Computed values

Crystal  Space group  System  lab value  Theory  Result
TcO3F  P-421m  -  -  r2SCAN+rVV10 with independent particles and HSE06's gap  high-frequency dielectric constant ε<sub>∞</sub> in the independent-particle approximation 5.08; Abbe number V<sub>d</sub> 14.9; polarization-dependent absorption edge shift 0.11 eV; theoretical maximum solar cell efficiency for a film 500 nm thick 0.1 %; abs. coeff. (589 nm) 0.00 per μm
tetragonal RaTeI  No. 100  -  -  r2SCAN+rVV10 with independent particles and HSE06's gap  high-frequency dielectric constant ε<sub>∞</sub> in the independent-particle approximation 7.54; polarization-dependent absorption edge shift 1.61 eV; theoretical maximum solar cell efficiency for a film 500 nm thick 30.5 %; abs. coeff. (589 nm) 37.55 per μm
cubic antiperovskite Na<sub>3</sub>HTe  -  -  -  r2SCAN with independent particles and r2SCAN's gap  high-frequency dielectric constant ε<sub>∞</sub> in the independent-particle approximation 4.48; Abbe number V<sub>d</sub> 11.0; polarization-dependent absorption edge shift 0.00 eV
hexagonal LiBaAs  No. 194  -  -  an independent-particle absorption spectrum (r2SCAN+rVV10, shifted to HSE06's gap)  high-frequency dielectric constant ε<sub>∞</sub> in the independent-particle approximation 7.83; long-wavelength birefringence in the independent-particle approximation 0.212; independent-particle refractive index in the long-wavelength limit 2.80; polarization-dependent absorption edge shift 0.55 eV; theoretical offset of the absorption edge above E<sub>g</sub> 0.03 eV
orthorhombic K<sub>3</sub>InP<sub>2</sub>  No. 72  -  -  an independent-particle absorption spectrum (r2SCAN+rVV10, shifted to HSE06's gap)  high-frequency dielectric constant ε<sub>∞</sub> in the independent-particle approximation 6.12; polarization-dependent absorption edge shift 0.13 eV; theoretical offset of the absorption edge above E<sub>g</sub> 0.16 eV
K2PtBr4  P4/mmm  -  -  r2SCAN+rVV10 with independent particles and HSE06's gap  high-frequency dielectric constant ε<sub>∞</sub> in the independent-particle approximation 3.34; Abbe number V<sub>d</sub> 24.2; polarization-dependent absorption edge shift 0.80 eV; theoretical maximum solar cell efficiency for a film 500 nm thick 0.4 %; abs. coeff. (589 nm) 0.00 per μm
cubic K<sub>3</sub>TaSe<sub>4</sub>  No. 217  -  -  r2SCAN with independent particles and HSE06's gap  high-frequency dielectric constant ε<sub>∞</sub> in the independent-particle approximation 4.51; Abbe number V<sub>d</sub> 7.7; polarization-dependent absorption edge shift 0.00 eV; theoretical maximum solar cell efficiency for a film 500 nm thick 6.4 %; abs. coeff. (589 nm) 0.00 per μm
monoclinic SnTa<sub>2</sub>O<sub>6</sub>  No. 15  -  -  r2SCAN+rVV10 with independent particles and HSE06's gap  high-frequency dielectric constant ε<sub>∞</sub> in the independent-particle approximation 5.38; Abbe number V<sub>d</sub> 15.0; polarization-dependent absorption edge shift 0.28 eV; theoretical maximum solar cell efficiency for a film 500 nm thick 3.3 %; abs. coeff. (589 nm) 0.00 per μm
GaBP2  R3m  -  -  an independent-particle absorption spectrum (r2SCAN, shifted to HSE06's gap)  high-frequency dielectric constant ε<sub>∞</sub> in the independent-particle approximation 8.99; long-wavelength birefringence in the independent-particle approximation 0.045; independent-particle refractive index in the long-wavelength limit 3.00; polarization-dependent absorption edge shift 0.58 eV; theoretical offset of the absorption edge above E<sub>g</sub> 1.62 eV
monoclinic WOSCl  No. 5  gap: HSE06, wavelength: 589, thickness: 500  -  r2SCAN+rVV10 with independent particles and HSE06's gap  high-frequency dielectric constant ε<sub>∞</sub> in the independent-particle approximation 6.57
orthorhombic HgTeO<sub>3</sub>  No. 62  -  -  r2SCAN with independent particles and HSE06's gap  high-frequency dielectric constant ε<sub>∞</sub> in the independent-particle approximation 4.63; Abbe number V<sub>d</sub> 19.5; polarization-dependent absorption edge shift 0.03 eV; abs. coeff. (589 nm) 0.00 per μm
tetragonal ZnSiSb<sub>2</sub>  No. 122  -  -  r2SCAN with independent particles and r2SCAN's gap  high-frequency dielectric constant ε<sub>∞</sub> in the independent-particle approximation 14.54; polarization-dependent absorption edge shift 0.09 eV
rhombohedral Ba<sub>3</sub>Zn<sub>2</sub>As<sub>2</sub>O<sub>2</sub>  No. 166  -  -  r2SCAN with independent particles and r2SCAN's gap  high-frequency dielectric constant ε<sub>∞</sub> in the independent-particle approximation 8.08; polarization-dependent absorption edge shift 0.35 eV
Na2PdTe2  Cmc21  gap: own, wavelength: 589, thickness: 500  -  r2SCAN with independent particles and r2SCAN's gap  high-frequency dielectric constant ε<sub>∞</sub> in the independent-particle approximation 10.12
orthorhombic K<sub>2</sub>TeI<sub>2</sub>Cl<sub>4</sub>  No. 58  -  -  r2SCAN+rVV10 with independent particles and HSE06's gap  high-frequency dielectric constant ε<sub>∞</sub> in the independent-particle approximation 4.52; polarization-dependent absorption edge shift 0.66 eV; theoretical maximum solar cell efficiency for a film 500 nm thick 12.8 %; abs. coeff. (589 nm) 0.00 per μm
rhombohedral NaInSe<sub>2</sub>  No. 166  -  -  r2SCAN+rVV10 with independent particles and HSE06's gap  high-frequency dielectric constant ε<sub>∞</sub> in the independent-particle approximation 6.64; polarization-dependent absorption edge shift 0.16 eV; theoretical maximum solar cell efficiency for a film 500 nm thick 10.4 %; abs. coeff. (589 nm) 0.00 per μm
3R-GaSe  -  -  GaSe (phase not stated): electronic permittivity = 6.55  r2SCAN+rVV10 with independent particles and HSE06's gap  high-frequency dielectric constant ε<sub>∞</sub> in the independent-particle approximation 7.16; polarization-dependent absorption edge shift 1.27 eV; theoretical maximum solar cell efficiency for a film 500 nm thick 17.9 %; abs. coeff. (589 nm) 1.01 per μm
rhombohedral ZrNCl  No. 166  -  electronic permittivity = 5 (in the basal plane, optical reflectivity)  r2SCAN+D4 with independent particles and r2SCAN+D4's gap  high-frequency dielectric constant ε<sub>∞</sub> in the independent-particle approximation 5.68; polarization-dependent absorption edge shift 0.02 eV
Na4TiS4  Pnma  -  -  r2SCAN+rVV10 with independent particles and HSE06's gap  high-frequency dielectric constant ε<sub>∞</sub> in the independent-particle approximation 4.24; Abbe number V<sub>d</sub> 12.4; polarization-dependent absorption edge shift 0.10 eV; abs. coeff. (589 nm) 0.00 per μm
monoclinic Ag<sub>2</sub>TiO<sub>3</sub>  No. 12  -  -  r2SCAN with independent particles and HSE06's gap  high-frequency dielectric constant ε<sub>∞</sub> in the independent-particle approximation 5.95; polarization-dependent absorption edge shift 0.16 eV; theoretical maximum solar cell efficiency for a film 500 nm thick 9.7 %; abs. coeff. (589 nm) 0.00 per μm
trigonal MgIn<sub>2</sub>S<sub>4</sub>  No. 164  -  -  r2SCAN with independent particles and r2SCAN's gap  high-frequency dielectric constant ε<sub>∞</sub> in the independent-particle approximation 5.66; polarization-dependent absorption edge shift 0.45 eV
tetragonal NaZnP  No. 129  -  -  r2SCAN+rVV10 with independent particles and HSE06's gap  high-frequency dielectric constant ε<sub>∞</sub> in the independent-particle approximation 7.82; polarization-dependent absorption edge shift 0.49 eV; abs. coeff. (589 nm) 0.01 per μm
Y6NiI10  P-1  -  -  r2SCAN+rVV10 with independent particles and HSE06's gap  high-frequency dielectric constant ε<sub>∞</sub> in the independent-particle approximation 7.48; theoretical maximum solar cell efficiency for a film 500 nm thick 24.7 %
rhombohedral Na<sub>4</sub>SrAs<sub>2</sub>  No. 166  -  -  r2SCAN+rVV10 with independent particles and r2SCAN+rVV10's gap  high-frequency dielectric constant ε<sub>∞</sub> in the independent-particle approximation 7.77; polarization-dependent absorption edge shift 0.08 eV